We ran DFT-PBEsol on As1 Ga3 P1 Sb1 in P3m1 and found that its a-axis lattice constant is 4.058 Å, its unit cell dimension c is 9.964 Å, its ρ_calc is 5.104 g/cm³ and its mean nearest-neighbour (NN) spacing is 2.438 Å.
We ran DFT-PBEsol on Bi2 Ni3 Sn2 in Cm (+3% uniaxial strain along [100]) and found that its a-axis lattice constant is 12.81 Å, its length of lattice vector b is 4.064 Å, its unit cell dimension c is 5.341 Å, its ρ_calc is 10.27 g/cm³, its mean nearest-neighbour (NN) spacing is 2.625 Å and its shortest Ni nearest-neighbour distance is 2.539 Å.
When Ag1 O3 Sc1 in P6_3cm is calculated with DFT-PBE, the a-axis lattice constant is 6.196 Å, the unit cell dimension c is 11.37 Å, the ρ_calc is 5.291 g/cm³, the mean nearest-neighbour (NN) spacing is 2.061 Å, the shortest Sc nearest-neighbour distance is 2.094 Å and the largest Sc–ligand distance in the first coordination shell is 2.400 Å.
We ran DFT-PBE on Mo1 O12 W3 in Pmm2 (+2.4% uniaxial strain along [010]) and found that its a-axis lattice constant is 5.285 Å, its length of lattice vector b is 10.96 Å, its unit cell dimension c is 3.993 Å, its ρ_calc is 6.028 g/cm³, its mean nearest-neighbour (NN) spacing is 1.838 Å and its shortest O nearest-neighbour distance is 1.720 Å.
We ran DFT-PBE on Cl4 Cs5 I1 in P4/mmm and found that its a-axis lattice constant is 10.21 Å, its unit cell dimension c is 4.407 Å, its ρ_calc is 3.372 g/cm³ and its mean nearest-neighbour (NN) spacing is 3.566 Å.
In experiments on unstrained SiO2 (cristobalite, tetragonal, P41212), the density is 2.3 g/cm³. In experiments on unstrained SiO2 (α-cristobalite, P41212), a = 4.971, c = 6.928 Å. When low cristobalite (SiO2) (+2% uniaxial strain along [110]) is calculated with DFT-PBE, the a-axis lattice constant is 5.141 Å, the unit cell dimension c is 7.134 Å, the ρ_calc is 2.117 g/cm³, the mean nearest-neighbour (NN) spacing is 1.625 Å, the shortest O nearest-neighbour distance is 1.625 Å and the largest O–ligand distance in the first coordination shell is 1.625 Å.
When Ni2ZnP2O8 in Fddd is calculated with PBE+U, the a-axis lattice constant is 6.690 Å, the length of lattice vector b is 11.33 Å and the unit cell dimension c is 15.69 Å.
We ran DFT-PBE on O1 Se1 Tl1 Y1 in Pmm2 (+0.8% biaxial strain in the (010) plane) and found that its a-axis lattice constant is 3.839 Å, its length of lattice vector b is 4.595 Å, its unit cell dimension c is 6.754 Å, its ρ_calc is 5.411 g/cm³, its mean nearest-neighbour (NN) spacing is 2.510 Å and its shortest Tl nearest-neighbour distance is 2.977 Å.
In the lab, C3 Nb4 (R-3m) shows a = 3.14, c = 30.1 Å (laitakarite type). We ran DFT-PBEsol on C3 Nb4 in R-3m and found that its a-axis lattice constant is 3.121 Å, its unit cell dimension c is 30.41 Å, its ρ_calc is 7.914 g/cm³, its mean nearest-neighbour (NN) spacing is 2.180 Å, its shortest Nb nearest-neighbour distance is 2.148 Å and its largest Nb–ligand distance in the first coordination shell is 2.239 Å.
We ran DFT (LDA) on Bi1 F4 Na1 in R-3m and found that its a-axis lattice constant is 4.006 Å, its unit cell dimension c is 18.21 Å, its ρ_calc is 6.064 g/cm³ and its mean nearest-neighbour (NN) spacing is 2.308 Å.
In the lab, Ga1 Li1 S2 (Pna21) shows a density of 2.94 g/cm³ (calculated X-ray density). We ran DFT-PBEsol on Ga1 Li1 S2 in P-3m1 and found that its a-axis lattice constant is 3.515 Å, its unit cell dimension c is 6.023 Å, its ρ_calc is 3.627 g/cm³, its mean nearest-neighbour (NN) spacing is 2.492 Å, its shortest S nearest-neighbour distance is 2.455 Å and its largest S–ligand distance in the first coordination shell is 2.603 Å.
We ran DFT-PBE on K1 O6 Ti2 Y1 in P4/mmm and found that its a-axis lattice constant is 3.901 Å, its unit cell dimension c is 7.768 Å, its ρ_calc is 4.492 g/cm³, its mean nearest-neighbour (NN) spacing is 2.096 Å, its shortest Ti nearest-neighbour distance is 1.935 Å and its largest Ti–ligand distance in the first coordination shell is 1.966 Å.
In experiments on CaCO3 (R-3c), a = 4.99, c = 17.1 Å (calcite) and the density is 2.71 g/cm³ (calcite, at STP). We ran DFT-PBEsol on calcite CaCO3 and found that its a-axis lattice constant is 5.007 Å, its unit cell dimension c is 16.86 Å, its ρ_calc is 2.725 g/cm³, its mean nearest-neighbour (NN) spacing is 1.506 Å, its shortest Ca nearest-neighbour distance is 2.350 Å and its largest Ca–ligand distance in the first coordination shell is 2.350 Å.
We ran PBE+D3(BJ) on Hf4 S1 Se6 Te1 in Pm (+1.2% biaxial strain in the (001) plane) and found that its a-axis lattice constant is 6.503 Å, its length of lattice vector b is 3.760 Å, its unit cell dimension c is 12.26 Å, its ρ_calc is 7.464 g/cm³, its mean nearest-neighbour (NN) spacing is 2.654 Å and its shortest S nearest-neighbour distance is 2.547 Å.
We ran DFT-PBE on Ge1 In2 O7 Si1 in Cm (-1.5% biaxial strain in the (100) plane) and found that its a-axis lattice constant is 6.803 Å, its length of lattice vector b is 8.725 Å, its unit cell dimension c is 4.815 Å, its ρ_calc is 5.256 g/cm³, its mean nearest-neighbour (NN) spacing is 1.768 Å and its shortest In nearest-neighbour distance is 2.111 Å.
When PbSiGe2 in R3m (-3% uniaxial strain along [1-100]) is calculated with DFT-PBEsol, the a-axis lattice constant is 4.081 Å, the unit cell dimension c is 20.93 Å, the ρ_calc is 6.157 g/cm³, the mean nearest-neighbour (NN) spacing is 2.467 Å, the shortest Ge nearest-neighbour distance is 2.381 Å and the largest Ge–ligand distance in the first coordination shell is 2.737 Å.
When O3 Ru1 Sr1 (orthorhombic perovskite, Pnma) is measured, the density is 6518 kg/m³. We ran DFT (LDA) on O3 Ru1 Sr1 in I4/mcm and found that its a-axis lattice constant is 5.454 Å, its unit cell dimension c is 7.779 Å, its ρ_calc is 6.795 g/cm³, its mean nearest-neighbour (NN) spacing is 2.062 Å and its d_min(Ru–any atom) is 1.945 Å.
In experiments on La2 Ni1 O4 (Cmce), a = 5.442, b = 12.49, c = 5.536 Å (diffraction, on the paper's own axes). We ran PBE+U on La2 Ni1 O4 in Cmce and found that its a-axis lattice constant is 5.508 Å, its length of lattice vector b is 12.44 Å and its unit cell dimension c is 5.679 Å.
We ran DFT-PBEsol on As2 Ga1 In2 P1 in Imm2 and found that its a-axis lattice constant is 4.132 Å, its length of lattice vector b is 12.48 Å, its unit cell dimension c is 5.887 Å, its ρ_calc is 5.254 g/cm³ and its mean nearest-neighbour (NN) spacing is 2.474 Å.
When F1 O4 Se1 V1 in C2/c is calculated with PBE+U, the a-axis lattice constant is 7.653 Å, the length of lattice vector b is 7.647 Å, the unit cell dimension c is 7.587 Å and the conventional unit cell angle β is 119.6 °.
When Li1 Na5 S6 in Amm2 (-0.75% biaxial strain in the (001) plane) is calculated with DFT-PBE, the a-axis lattice constant is 5.277 Å, the length of lattice vector b is 13.03 Å, the unit cell dimension c is 7.612 Å, the ρ_calc is 1.994 g/cm³, the mean nearest-neighbour (NN) spacing is 2.499 Å and the shortest Li nearest-neighbour distance is 2.744 Å.
We ran DFT-PBEsol on As1 In2 N1 in P-4m2 and found that its a-axis lattice constant is 3.901 Å, its unit cell dimension c is 5.559 Å, its ρ_calc is 6.254 g/cm³ and its mean nearest-neighbour (NN) spacing is 2.324 Å.
We ran DFT-PBE on Al1 In1 O3 in R32 and found that its a-axis lattice constant is 5.240 Å, its unit cell dimension c is 13.76 Å, its ρ_calc is 5.777 g/cm³ and its mean nearest-neighbour (NN) spacing is 1.991 Å.
We ran DFT-PBEsol on Bi2 Cd3 in Pn-3m and found that its a-axis lattice constant is 6.890 Å, its ρ_calc is 7.667 g/cm³ and its mean nearest-neighbour (NN) spacing is 2.984 Å.